First-principles data

crystal  symmetry  experiment  method  cell volume per atom [Å³/atom]
Heusler Ru2TiSn  Fm-3m  -  r2SCANh  15
beryllium dibromide  Ibam  volume = 26.77 Å³/atom (diffraction)  LAK  27
tetragonal barium dicarbide  I4/mmm  -  B3LYP  24
YAuGe  P6_3mc  volume = 20.52 Å³/atom (diffraction)  MS2  20